Calculated properties

Fe₂Cr₃O₁₂ (R32), element: Li; r²SCAN+U; average binding energy of interstitial Li 3.23 eV/atom; mean lithium intercalation potential 3.23 V; relative volume change on filling with lithium -2.3 %; incorporated Li content x (atoms/f.u.) 1; decomposition energy after filling with lithium (negative if stable) 74 meV/atom
LuIr₂Be₃ (P6/mmm); DFT (r2SCAN); formation energy -0.58 eV/atom
ordered K₀.₅Na₀.₅VN₂ (Pmma); mBJ; theoretical difference between the lowest direct gap and the fundamental band gap in mBJ 0.00 eV
CeCoGe2 (Cmcm); DFT (r2SCAN); maximum atomic magnetic moment μ_max 0.84 Bohr magnetons; volume magnetization μ_0M 0.00 T; absolute value of the spin polarization at E_F 0.0 %; lowest energy among non-FM spin configurations, referenced to FM -16 meV per magnetic atom
lithium iron dioxide (Pmc2₁); r²SCAN+U; total magnetic moment per atom 0.00 μB/atom
SrEu(CO₃)₂ (P3m1); r²SCAN+rVV10; volumetric mass density 4.73 g/cc; E_hull (compound itself excluded from the hull) 36 meV/atom; E_coh per atom 6.13 eV/atom
URh₂Be₂ (P4/nmm); DFT (r2SCAN); volumetric mass density 10.43 g/cc; E_hull (compound itself excluded from the hull) 131 meV/atom; E_coh per atom 5.27 eV/atom; density of states at the Fermi energy 0.66 per eV per atom
Gd3MgN (Pm-3m); DFT (r2SCAN); theoretical bandgap 0.00 eV
sodium barium orthovanadate (Cmcm); DFT (r2SCAN); total magnetic moment per atom 0.00 μB/atom
Sr3CoO4 (C2/c); r²SCAN+U; formation energy -2.55 eV/atom
BaSi6 (Cmcm); DFT (r2SCAN); atomic volume 20.1 Å³ per atom [measured: volume 19.84 Å³/atom (293 K, diffraction)]
RbNiO₂ (C2/m); hybrid DFT (HSE06); theoretical minimum direct energy gap 3.08 eV
LaAuSi (Imma); DFT (r2SCAN); formation energy -0.87 eV/atom
PtRuP₂S₂ (P2₁); DFT (PBE); volumetric mass density 7.48 g/cc; E_hull (compound itself excluded from the hull) 5 meV/atom; E_coh per atom 4.87 eV/atom
KH₂SCl (Pmma); r²SCAN+rVV10; volumetric mass density 1.60 g/cc; E_hull (compound itself excluded from the hull) 39 meV/atom; E_coh per atom 2.98 eV/atom
Fe₂Co₄B₃ (I4/mcm); DFT (r2SCAN); volumetric mass density 7.99 g/cc; E_hull (compound itself excluded from the hull) 59 meV/atom; E_coh per atom 5.40 eV/atom; density of states at the Fermi energy 0.57 per eV per atom